Calculated properties

Formula & Symmetry & Case & Theory & Calculated electronic band gap [eV] & measured \\
\hline
orthorhombic PtNiRh$_{6}$ & Cmmm & - & HSE & 0.00 & - \\
tetragonal Nb$_{3}$Ge$_{2}$ (100) & P4/mbm & 13.6 Å thick layer & mBEEF & 0.00 & - \\
CdSiAsP & I212121 & - & HISS & 2.12 & - \\
orthorhombic iron monoaluminide (001) & Imma & 16.3 Å thick layer & MS-PBEl & 0.00 & bulk FeAl (Pm-3m): band gap = 0 eV (metallic, no gap) \\